Calculated properties

KV5Se8 [Cm, No. 8] by r²SCAN+rVV10 (remark: the magnetic order is undecided) → magnetization M 0.14 μB/atom
SrCeCu2Ge2 [P-3m1] by r2SCAN (remark: the magnetic order is undecided) → magnetization M 0.00 μB/atom
In11VW12O48 [Cmmm, No. 65] by r²SCAN+U (remark: the magnetic order is undecided) → magnetization M 0.19 μB/atom
LiMgVO4 [Cmcm, No. 63] by r2SCAN → magnetization M 0.00 μB/atom
K2Te [Fm-3m] by r²SCAN+rVV10 → magnetization M 0.00 μB/atom
NiIn31S32 [Cm] by r2SCAN (remark: the magnetic order is undecided) → magnetization M 0.02 μB/atom
Rh2Pd13 [P-1, No. 2] by r2SCAN → magnetization M 0.57 μB/atom
Nb3Co3C [Fd-3m] by PBEsol → magnetization M 0.18 μB/atom
gadolinium zirconate pyrochlore by r2SCAN → magnetization M 0.00 μB/atom
Be8Cd8Ge16SbP31 [P1, No. 1] by r²SCANh → magnetization M 0.00 μB/atom
Mg3Ag2 [I4/mmm, No. 139] by r2SCAN → magnetization M 0.00 μB/atom
UNbC2 [R-3m] by PBEsol → magnetization M 0.00 μB/atom
Zn2SiTe4 [I-4, No. 82] by HSE06 → magnetization M 0.00 μB/atom
CsHg [P-1, No. 2] by r²SCAN+rVV10 → magnetization M 0.00 μB/atom
Ga2Al4O9 [C2/m] by r2SCAN → magnetization M 0.00 μB/atom
K3Bi2 [C2/c, No. 15] by r²SCAN+rVV10 → magnetization M 0.00 μB/atom
HfVAs [I4/mmm, No. 139] by r2SCAN → magnetization M 0.00 μB/atom
Zr3Pd3Sb4 [I-43d] by HSE06+D3 → magnetization M 0.00 μB/atom
MgGa3As3Te [R3m, No. 160] by r²SCAN+rVV10 → magnetization M 0.00 μB/atom
NaErP2S6 [P-31c, No. 163] by r²SCAN+rVV10 (remark: 4f moments left out) → magnetization M 0.00 μB/atom
Sc2PdAg [Fm-3m, No. 225] by r2SCAN → magnetization M 0.00 μB/atom
NaCrSi2O6 [C2/c] by HSE06 (remark: the magnetic order is undecided) → magnetization M 0.30 μB/atom
Ti2Ni3Zn [P6_3/mmc, No. 194] by r2SCAN → magnetization M 0.33 μB/atom
In3GaP4 [I-42m] by r2SCAN → magnetization M 0.00 μB/atom
BaCaCdSe3 [Cmcm, No. 63] by HSE06 → magnetization M 0.00 μB/atom
ErPd2Si2 [I4/mmm, No. 139] by r2SCAN (remark: 4f moments left out) → magnetization M 0.00 μB/atom [experiment: saturation moment per atom = 1.52 μB (single crystal, in a saturating field, along c, 1.8 K, vibrating-sample magnetometry at 120 kOe along the easy c axis)]
Lu2Se [P6_3/mmc, No. 194] by r2SCAN → magnetization M 0.41 μB/atom
Cu6MnWSe8 [F-43m, No. 216] by r²SCAN+rVV10 → magnetization M 0.19 μB/atom
nickel(II) selenide [R-3m, No. 166] by r²SCAN+rVV10 → magnetization M 0.00 μB/atom
Be8Cd8Si16As31P [P1, No. 1] by r²SCANh → magnetization M 0.00 μB/atom
K2PbTe2 [P2_1/c, No. 14] by r²SCAN+rVV10 → magnetization M 0.00 μB/atom
ErTiSb [I4/mmm] by r2SCAN (remark: 4f moments left out) → magnetization M 0.00 μB/atom